Simulation summary

formula  symmetry  system  method  result  observed
WIr2  Pnma, No. 62  -  DFT (LDA)  atomic volume 14 Å³ per atom  -
Hf2MoPd  Fm-3m, No. 225  -  r2SCAN+rVV10  E_form -0.4 eV per atom  -
anatase TiO2  I41/amd  -  DFT (r2SCAN)  atomic volume 11 Å³ per atom  volume 12.01 Å³/atom (diffraction)
Pb2Mn12O25  I4/m, No. 87  -  a learned potential, on a structure that the potential relaxed and DFT didn't  V_MLIP (MLIP-relaxed geometry, not DFT-relaxed) 10.57 Å³ per atom; MLIP formation energy (MLIP-relaxed structure, no DFT relaxation) -1.794 eV per atom; energy relative to competing phases from a machine-learning potential, on a geometry optimized with the potential but not with DFT 24 meV/atom  -
Fe Σ5(210) STGB with B–Y co-segregation  -  -  spin-polarised PBE  grain boundary energy (GBE) -2.46 J/m²; energy change on solute segregation -2.31 eV per solute; segregation energy of the least strongly bound solute atom -1.89 eV; dilation perpendicular to the boundary plane 1.42 angstrom  -
LaDySi  Pnma, No. 62  (112) facet  DFT (r2SCAN)  work function 3.1 eV  -
Ba3La3Rh11  P3m1, No. 156  -  DFT-PBE  atomic volume 21 Å³ per atom  -
Cu3TaTeSe2S  Cm  (010) surface  r2SCAN+rVV10  electron affinity E_ea calculated with a semilocal XC functional 3.09 eV; ionisation energy I at the semilocal level 4.64 eV  -